[LDA] B4P2AsSb in Pmm2, orthorhombic, +1% uniaxial strain along [001]: volume per atom = 13.2 Å³ per atom
[GGA-PBE] Mo2W5 in I4/mmm, tetragonal, +1.2% biaxial strain in the (001) plane: volume per atom = 16.3 Å³ per atom
[GGA-PBE] Ba3Zr2S4Te3 in I4mm, at 2 GPa: volume per atom = 30.8 Å³ per atom
[r²SCAN] GaIn3P4 in Amm2, orthorhombic: volume per atom = 24.3 Å³ per atom
[MACE-MPA-0 (machine-learned potential)] TiZrBa2O6 in P4mm, tetragonal: volume per atom = 14.3 Å³ per atom
[PET-MAD-S 1.6 (machine-learned potential)] Hf2S in P63/mmc, hexagonal, -0.75% biaxial strain in the (11-20) plane: volume per atom = 19.3 Å³ per atom
[rev-vdW-DF2] Mo4SSe7 in Pm, monoclinic, +2.4% uniaxial strain along [100]: volume per atom = 21.0 Å³ per atom
[GGA-PBEsol] ScAlN2 in P-6m2: volume per atom = 11.6 Å³ per atom
[MACE-MPA-0 (machine-learned potential)] HfNiZn5 in P4/mmm: volume per atom = 16.0 Å³ per atom
[CHGNet 0.3.0 (machine-learned potential)] TaNbO5 in P2/m, -0.5% biaxial strain in the (100) plane: volume per atom = 18.2 Å³ per atom
[GGA-PBEsol] cubic ZrCs2I6, +1.6% biaxial strain in the (001) plane: volume per atom = 43.1 Å³ per atom
[r²SCAN] Al2GaInO6 in Cm, monoclinic, -2% biaxial strain in the (010) plane: volume per atom = 10.6 Å³ per atom
[GGA-PBEsol] LaGe2 in P6/mmm, hexagonal: volume per atom = 23.2 Å³ per atom
[GGA-PBE] MoCrN2 in Pmm2, orthorhombic: volume per atom = 9.2 Å³ per atom
[r2SCAN+D3(BJ)] Be4I5Br3 in P1: volume per atom = 32.0 Å³ per atom
[SevenNet-0 (machine-learned potential)] MgZn2O3 in R3, at 5 GPa: volume per atom = 11.9 Å³ per atom
[GGA-PBE] 8H-SiC, -1.5% uniaxial strain along [11-20]: volume per atom = 10.4 Å³ per atom; vs experiment: unstrained SiC (8-layer polytype, P63mc): volume = 10.34 Å³/atom (diffraction)
[PBE+D3] Zn2Mg3O5 in I4/mmm, tetragonal, at 5 GPa: volume per atom = 9.3 Å³ per atom
[GGA-PBEsol] Nb2CN in P4/mmm, tetragonal: volume per atom = 10.7 Å³ per atom
[SevenNet-0 (machine-learned potential)] SnO2 in P3221: volume per atom = 17.7 Å³ per atom; vs experiment: SnO2 (P42/mnm): volume = 11.91 Å³/atom (diffraction)
[GGA-PBEsol] GeSiCSn in Pmm2, orthorhombic: volume per atom = 18.4 Å³ per atom
[r2SCAN+rVV10] SnTiBa2O6 in Fm-3m, cubic: volume per atom = 13.3 Å³ per atom
[GGA-PBEsol] cubic perovskite AlYO3, at 15 GPa: volume per atom = 9.3 Å³ per atom; vs experiment: AlYO3 (P63/mmc) at ambient pressure: volume = 12.34 Å³/atom (diffraction)
[PBE+U] Co2AuNaO3 in P212121, orthorhombic: volume per atom = 14.1 Å³ per atom